Compound	Space group	System	Theory	Remark	Result	experiment
MoPt	P-6m2	-	r2SCAN+SOC	-	V/N 15 Å3/atom	-
Hf2Zr2CN3	Cmmm	-	HSE06	doubtful: it includes the strain energy of another functional's geometry	E_f -1.7 eV/atom	-
In5P2As3	I-4m2	-	PBEsol	-	V/N 27 Å3/atom	-
antifluorite K2Te	-	+4.5% axial strain in the [001] direction	WC	-	theoretical direct gap Eg,dir 2.283 eV	-
1T-PdSe2	P-3m1	-	TPSS	-	electronic DOS in a window of about ±0.2 eV centered on the Fermi energy 0.403 states/eV per atom; ⟨vF⟩ 5.409 10⁵ m/s	-
InGa2AlN2As2	Pm	at 4 gigapascals	HSE06	-	V/N 17 Å3/atom	-
Ca6Cu2AuBi3	Immm	-	vdW-DF3-opt2	-	E_f -0.6 eV/atom	-
Ne	Pm-3n	-	RS-DDH	-	theoretical energy band gap 20.9 eV	Ne (solid, Fm-3m): band gap = 21.69 eV (0 K)
SrAlInSnO6	R3	-	PBEsol	-	E_f -2.3 eV/atom	-
In5P4As	I-4	-	r2SCAN	-	lowest zone-center optical phonon frequency (negative if imaginary) 71.09 1/cm; average lattice thermal conductivity at room temperature 42.95 W/(m K); lattice thermal conductivity perpendicular to the c axis at room temperature 43.45 W/(m K); κph ∥ c at room temperature 41.94 W/(m K); average lattice thermal conductivity of the isotopically pure crystal at room temperature 43.15 W/(m K)	-
Ca2ZnO3	Cc	-	HSE06	-	theoretical direct gap Eg,dir 4.287 eV	-
InB3As4	R3m	at 10 gigapascals	PBEsol	-	V/N 15 Å3/atom	-
Zr2Si	I4/mcm	-	PBEsol	-	V/N 19 Å3/atom	volume = 19.29 Å³/atom (diffraction)
LaCuAs	P63/mmc	at the lattice parameters of LaAgAs	WC	-	theoretical energy band gap 0.0 eV	-
D022 VPd3	-	+2% (001) biaxial strain	vdW-DF2	-	V/N 16 Å3/atom	unstrained VPd3 (I4/mmm): volume = 14.34 Å³/atom (diffraction)
BaPtZnIn	Cm	-	PET-OMat-S (machine-learned potential)	-	V/N 27 Å3/atom	-